TiSTe [No. 187] by hybrid DFT (HSE06) (remark: doubtful: it includes the strain energy of another functional's geometry) -> formation energy -0.9 eV per atom
LiCsSe [No. 129] by DFT (r2SCAN) (remark: doubtful) -> electron effective mass 0.65 electron masses
NbS [No. 187], +1% biaxial strain parallel to (10-10) by DFT-PBEsol -> lowest optical phonon at the zone centre (negative if imaginary) 353.4 cm⁻¹
Ge3Si [No. 160], +1% biaxial strain parallel to (0001) by GLLB-SC -> calculated band gap 0.5 eV
AlZnNi3Sr [No. 10] by DFT-PBEsol -> volume 15 Å³ per atom
AuNb2Ta3 [No. 123] by MS0 -> formation energy -0.1 eV per atom
ZrNiAl-type SnPdLa, +4.5% uniaxial deformation along [11-20] by DFT (r2SCAN) (remark: without LO-TO splitting) -> highest zone-center phonon 165 cm⁻¹
wurtzite AlAs by PET-OMAD-S (machine-learned potential) -> shear modulus (Hill average) 35.31 GPa, Young's modulus (Hill average) 90.73 GPa, elastic constant C11 121.8 GPa, elastic constant C12 52.90 GPa, elastic constant C13 35.54 GPa, elastic constant C33 141.2 GPa; vs measured: AlAs (F-43m): shear modulus 42.4 GPa, Young's modulus 116 GPa
GaInTe3 [No. 36] by r2SCAN+D3(BJ) -> volume 32 Å³ per atom
TiCa6O8 [No. 225] by DFT (r2SCAN) -> lowest optical phonon at the zone centre (negative if imaginary) 130.9 cm⁻¹, mean lattice thermal conductivity at 300 K 8.402 W/(m K), mean lattice thermal conductivity at 300 K with a single isotope of each element 8.477 W/(m K)
IrTi [No. 65], -0.75% biaxial strain parallel to (001) by hybrid DFT (HSE06) -> volume 15 Å³ per atom; vs measured: unstrained IrTi (P4/mmm): volume 14.74 Å³/atom (diffraction)
RuGe2 [No. 12], +0.5% uniaxial deformation along [100] by DFT (LDA) -> calculated band gap 0.0 eV
Sr2CN2ClBr [No. 8] by OFR2 -> volume 22 Å³ per atom
Pd2SrSb [No. 166] by DFT-PBEsol -> volume 23 Å³ per atom
Sn4HfS6Se4 [No. 156], -0.75% biaxial strain parallel to (0001) by rVV10 -> volume 24 Å³ per atom
Hf6N2O [No. 162] by DFT-PBEsol -> phonon-limited resistivity at 300 K 51 μΩ cm
Al2GaInN4 [No. 38], -1.5% biaxial strain parallel to (001) by DFT (r2SCAN) -> lattice constant a 3.172 Å, lattice constant b 6.361 Å, lattice constant c 9.290 Å, density 5.219 g/cm³, mean distance to the nearest neighbour 1.920 Å, shortest distance from In to its first shell of neighbours 2.086 Å
AlGa2Hf [No. 139] by DFT-PBEsol -> bulk modulus 111 GPa
Cu2CaBaP2 [No. 164] by HISS (remark: doubtful) -> calculated band gap 0.4 eV
LiGe2H3O5 [No. 1] by DD-RSH-CAM -> calculated band gap 5.9 eV
ZrHfO4 [No. 119], external pressure of 7.5 GPa by DD-r2SCANH -> calculated smallest direct gap 7.026 eV
InAlY2O6 [No. 8], -3% biaxial strain parallel to (100) by PET-MAD-S 1.6 (machine-learned potential) -> lowest optical phonon at the zone centre (negative if imaginary) 89.07 cm⁻¹
hexagonal WN [No. 187] by PET-OMAD-S (machine-learned potential) -> bulk modulus 360 GPa; vs measured: bulk modulus 383 GPa
ScLu3B8 [No. 191], +1% biaxial strain parallel to (11-20) by DFT (r2SCAN) -> density of states within about 0.4 eV of the Fermi level 0.267 states/eV per atom, energy relative to the unstrained cell 3.197 meV/atom, mean in-plane stress, positive in tension 4.586 GPa